nickel diselenide (Fd-3m, #227) | r²SCAN+rVV10 | atomic volume: 19.5 Å³/atom; vs measured: NiSe2 (Pa-3): volume = 17.65 Å³/atom (diffraction)